First-principles data

Experimentally, AlCuO2 (rhombohedral, R-3m) at ambient pressure has a density of 5.104 g/cm³ (X-ray). AlCuO2 [R3m] (external pressure of 4.5 GPa) was studied in PBE, where its unit-cell parameter a equals 2.815 Å, its unit cell dimension c equals 16.83 Å, its mass density equals 5.286 g/cm³, its average distance from each atom to its closest neighbor equals 1.904 Å and its mean distance between the copper site and the 4 closest atoms equals 2.242 Å.
Within PBEsol, Bi2SnSr [I4/mmm] (uniaxial strain ∥ [110]: -0.8%) is found to have a unit-cell parameter a of 4.812 Å, a unit cell dimension c of 20.82 Å, a mass density of 8.603 g/cm³, an average distance from each atom to its closest neighbor of 3.392 Å, a minimum distance from Bi to its nearest neighbors of 3.389 Å and a longest Bi bond length in the first coordination shell of 3.624 Å.
Cd2MgO4Zn [Pm] was studied in PBEsol, where its unit-cell parameter a equals 5.275 Å, its unit-cell edge length b equals 3.409 Å, its unit cell dimension c equals 6.130 Å, its mass density equals 5.702 g/cm³, its average distance from each atom to its closest neighbor equals 2.023 Å and its β (conventional cell) equals 90.04 deg.
Experimentally, unstrained BN (hexagonal B12) has a density of 2.25 g/cm³ (X-ray density). BN [Fmm2] (biaxial ε∥ = -0.75%, (010) plane) was studied in rev-vdW-DF2, where its unit-cell parameter a equals 2.494 Å, its unit-cell edge length b equals 6.553 Å, its unit cell dimension c equals 4.312 Å, its mass density equals 2.339 g/cm³, its average distance from each atom to its closest neighbor equals 1.438 Å and its minimum distance from N to its nearest neighbors equals 1.438 Å.
As measured, unstrained O5Ta2 (phase not stated) has a density of 8.2 g/cm³ (printed as specific gravity). O5Ta2 [C2/m] (biaxial ε∥ = -1%, (001) plane) was studied in LDA, where its unit-cell parameter a equals 7.004 Å, its unit-cell edge length b equals 7.470 Å, its unit cell dimension c equals 3.803 Å, its mass density equals 8.057 g/cm³, its average distance from each atom to its closest neighbor equals 1.905 Å and its minimum distance from Ta to its nearest neighbors equals 1.884 Å.
Ba2NbO6Sn [P4/mmm] was studied in PBE, where its unit-cell parameter a equals 4.202 Å, its unit cell dimension c equals 8.481 Å, its mass density equals 6.457 g/cm³, its average distance from each atom to its closest neighbor equals 2.235 Å, its minimum distance from Nb to its nearest neighbors equals 1.965 Å and its longest Nb bond length in the first coordination shell equals 2.101 Å.
Within rev-vdW-DF2, CPbSiSn [R3m] (external pressure of 3 GPa) is found to have a unit-cell parameter a of 3.274 Å, a unit cell dimension c of 51.60 Å, a mass density of 7.613 g/cm³, an average distance from each atom to its closest neighbor of 2.361 Å, a minimum distance from Si to its nearest neighbors of 1.827 Å and a longest Si bond length in the first coordination shell of 1.971 Å.
Ge3SiSn4 [Pm] was studied in PBE, where its unit-cell parameter a equals 7.199 Å, its unit-cell edge length b equals 4.332 Å, its unit cell dimension c equals 7.536 Å, its mass density equals 5.093 g/cm³, its average distance from each atom to its closest neighbor equals 2.593 Å and its β (conventional cell) equals 90.01 deg.
Within r2SCAN, BiNbO6Pb2 [Amm2] (biaxial ε∥ = -2%, (010) plane) is found to have a unit-cell parameter a of 7.876 Å, a unit-cell edge length b of 6.523 Å, a unit cell dimension c of 6.475 Å, a mass density of 8.110 g/cm³, an average distance from each atom to its closest neighbor of 2.069 Å and a minimum distance from Nb to its nearest neighbors of 1.824 Å.
Experiment gives AlHf (Cmcm) a = 3.253, b = 10.831, c = 4.282 Å (quoted from Edshammar, on the paper's own axes) and a density of 8.97 g/cm³ (Bf type, powder, directly measured density). Within r2SCAN, CrB-type AlHf is found to have a unit-cell parameter a of 3.239 Å, a unit-cell edge length b of 10.80 Å, a unit cell dimension c of 4.275 Å, a mass density of 9.122 g/cm³ and an average distance from each atom to its closest neighbor of 2.741 Å.
PtNi3Si4 [Pm] (-0.8% biaxial strain in the (001) plane) was studied in PBEsol, where its unit-cell parameter a equals 5.188 Å, its unit-cell edge length b equals 3.382 Å, its unit cell dimension c equals 11.43 Å, its mass density equals 8.011 g/cm³, its average distance from each atom to its closest neighbor equals 2.301 Å and its minimum distance from Ni to its nearest neighbors equals 2.218 Å.
Measurements on O2Si (Fd-3m) find a = 7.12 Å (cristobalite (C9 type)) and a density of 2.24 g/cm³ (β-cristobalite). O2Si [Fd-3m] was studied in PBEsol, where its unit-cell parameter a equals 7.474 Å, its mass density equals 1.912 g/cm³ and its average distance from each atom to its closest neighbor equals 1.618 Å.
Experimentally, FeB4 (orthorhombic Pnnm) has a = 4.579, b = 5.298, c = 2.999 Å (single crystal X-ray diffraction, on the paper's own axes). FeB4 [Pnnm] (-0.8% biaxial strain in the (100) plane) was studied in PBEsol, where its unit-cell parameter a equals 4.499 Å, its unit-cell edge length b equals 5.223 Å, its unit cell dimension c equals 2.966 Å, its mass density equals 4.721 g/cm³, its average distance from each atom to its closest neighbor equals 1.752 Å and its minimum distance from Fe to its nearest neighbors equals 1.986 Å.
Within PBE, Ca2CoGe3 [P6/mmm] is found to have a unit-cell parameter a of 9.454 Å and a unit cell dimension c of 4.259 Å.
Within r2SCAN, AsCu6SbSe8 [Amm2] (biaxial ε∥ = +0.75%, (001) plane) is found to have a unit-cell parameter a of 7.990 Å, a unit-cell edge length b of 8.003 Å, a unit cell dimension c of 11.09 Å, a mass density of 5.667 g/cm³, an average distance from each atom to its closest neighbor of 2.412 Å and a minimum distance from As to its nearest neighbors of 2.481 Å.
Within PBE, As4BaCrK5 [Cc] is found to have a unit-cell parameter a of 10.26 Å, a unit-cell edge length b of 17.99 Å, a unit cell dimension c of 8.083 Å and a β (conventional cell) of 91.60 deg.